DFT results

| Compound | Space group | System | expt. | Functional | Remark | Result |
|---|---|---|---|---|---|---|
| CsRbNa2Cd2O4 | C2 | - | - | DFT (PBEsol) | - | electron effective mass 0.30 electron masses |
| lithium platinate | No. 12 | - | band gap 2.3 eV (UV-visible reflectance) | HISS | - | theoretical band gap 4.69 eV |
| ZrCuGa | No. 187 | neutral Cu$_{i}$ defect, 36 atoms/cell | - | HSE06 hybrid DFT | - | density of states within about 0.4 eV of the Fermi level 0.303 states/eV per atom |
| Fr$_3$Bi | - | (110) slab, thickness ≈ 10 Å, Na substituted for the outermost Fr | - | DFT (PBEsol) | - | mean distance to the nearest neighbour 3.712 Å; height between the outermost atoms 6.889 Å; distance from a replaced site to the nearest atom of the rest of the film 3.690 Å |
| Y$_4$TeS$_3$ | No. 65 | - | - | PET-MAD-S 1.6 (machine-learned potential) | - | volume 23.1 Å³ per atom |
| LiYI$_2$Br$_2$ | No. 10 | - | - | HSE06+D3 | - | theoretical band gap 3.42 eV |
| InAl$_3$N$_3$P | No. 6 | neutral V$_{P}$ defect, 32-atom simulation cell, with respect to the elemental phases | - | SevenNet-l3i5 (machine-learned potential) | - | formation energy 2.87 eV |
| Al$_8$Si (1 0 1) | No. 139 | d$_{slab}$ = 3.6 Å | - | DFT (PBEsol) | doubtful | density of states within about 0.2 eV of the Fermi level 0.649 states/eV per atom |
| Mo$_2$Al (10$\bar{1}$1) | No. 164 | d$_{slab}$ = 6.6 Å | - | v2-sregTM | - | work function 3.96 eV |
| orthorhombic lanthanum cuprate | - | Fe$_{Cu}$ defect, substitution level 1/4 | - | DFT (PBEsol) | - | density of states within about 0.4 eV of the Fermi level 0.193 states/eV per atom; spin polarisation near the Fermi level -34.25 %; net spin moment of the cell 3.805 μB; largest spin moment on one atom 2.947 μB |
| PdSnF$_6$ | No. 163 | Cr$_{Pd}$ defect, substitution level 1/6 | - | optB88-vdW | - | density of states within about 0.4 eV of the Fermi level 0.540 states/eV per atom; spin polarisation near the Fermi level 0.04 %; largest spin moment on one atom 2.749 μB |
| Ga$_5$PAs$_4$ (1 0 0) | No. 119 | d$_{slab}$ = 6.0 Å | - | r2SCAN meta-GGA | - | surface energy 0.79 J/m² |
| Mg$_6$GaAl | No. 123 | - | - | SCAN+rVV10 | - | density of states within about 0.4 eV of the Fermi level 0.399 states/eV per atom |
| Ba3Pt7Ga2 | C2/m | Au substituting for Pt (6-fold site), 1 in 21 | - | HISS | - | density of states within about 0.4 eV of the Fermi level 0.288 states/eV per atom |
| MgMn$_5$Se$_6$ | No. 189 | - | - | v2-sregTM | doubtful: the gap is so narrow that the bands may be crossed or inverted | theoretical band gap 0.06 eV |
| SrPdTe | I41md | (110) surface, 18.8 Å film | - | r2SCAN meta-GGA | - | electron affinity 3.14 eV |
| Mo$_3$Ru$_5$ (11$\bar{2}$0) | No. 187 | d$_{slab}$ = 6.8 Å | - | BEEF-vdW | doubtful: it includes the strain energy of another functional's geometry | surface energy 2.85 J/m² |
| YScSe2 | P-3m1 | - | - | DFT-LDA | - | density of states within about 0.2 eV of the Fermi level 0.671 states/eV per atom; mean Fermi velocity 3.617 10⁵ m/s |
| In$_6$PSb$_5$ (1 0 0) | No. 5 | d$_{slab}$ = 13.6 Å | - | r2SCAN meta-GGA | - | surface energy 0.44 J/m² |
| ferric oxide | No. 167 | Be$_{Fe}$ defect, 25% Be-doped | - | DFT (PBEsol) | - | lattice constant a 4.655 Å; lattice constant c 13.22 Å; mean distance from the doped site to its 6 nearest neighbours 2.042 Å; change in volume per atom -2.308 % |
| Ti$_4$Nb$_4$Ir (1 1 0) | No. 139 | d$_{slab}$ = 13.6 Å | - | vdW-DF2 | - | density of states within about 0.2 eV of the Fermi level 1.363 states/eV per atom |
| ikunolite (Bi$_4$S$_3$) | - | P$_{S}$ defect (6-fold site), substitution level 1/12 | - | HSE06+D3(BJ) | - | density of states within about 0.4 eV of the Fermi level 0.126 states/eV per atom |
| CaBSi (11$\bar{2}$0) | No. 187 | d$_{slab}$ = 8.8 Å | - | r2SCAN meta-GGA | doubtful | density of states within about 0.2 eV of the Fermi level 0.358 states/eV per atom |
| TiIrCo$_4$ | No. 216 | Cu$_{Co}$ defect, substitution level 1/16 | - | AM05 | - | density of states within about 0.4 eV of the Fermi level 1.270 states/eV per atom; spin polarisation near the Fermi level -52.80 %; net spin moment of the cell 21.93 μB; largest spin moment on one atom 1.496 μB |
| lithium peroxide (11$\bar{2}$0) | No. 187 | d$_{slab}$ = 9.3 Å | - | DFT-LDA | doubtful: it includes the strain energy of another functional's geometry | surface energy 1.06 J/m² |
| Ba$_5$RhAu$_2$ | No. 55 | - | - | HSE06 hybrid DFT | - | theoretical band gap 0.00 eV |
| SrPt$_2$CuGa (1 0 0) | No. 119 | d$_{slab}$ = 4.2 Å | - | MS-PBEl | - | work function 3.71 eV |
| Ti$_3$VC$_2$N$_2$ (0 1 0) | No. 8 | d$_{slab}$ = 5.9 Å | - | MACE-MPA-0 (machine-learned potential) | - | surface energy 2.85 J/m² |
| Ni$_8$P (1 1 0) | No. 139 | d$_{slab}$ = 10.3 Å | - | HSE06 hybrid DFT | doubtful | work function 4.55 eV |
| La$_3$PAs$_2$ | No. 71 | - | - | r2SCAN meta-GGA | - | formation energy -1.85 eV per atom |
| ZnHgGeTe$_4$ | No. 5 | - | - | DFT (PBEsol) | - | energy of mixing from Hg2GeTe4 and Zn2GeTe4 in the I-4 structure 13.18 meV/atom |
| Ti2Al | I4/mmm | neutral H interstitial, 27-atom cell, Ti-rich | - | DFT (PBEsol) | - | formation energy -0.77 eV |